compound	space group	system	experimental value	method	result
HfNbRuCu	Pmmm	-	-	MACE-MPA-0 (machine-learned potential)	bulk modulus B_0 145 GPa
AlN	-	-1.5% biaxial strain parallel to (11-20)	unstrained AlN (P63mc): volume = 10.43 Å³/atom (diffraction)	MEAM (force field)	volume per atom 10.4 Å³/atom
Sr2PtCu	R3m	-	-	SCAN+rVV10	volume per atom 31.1 Å³/atom
ZrIrCuAl	F-43m	-	-	r2SCAN	ΔH_f -0.70 eV/atom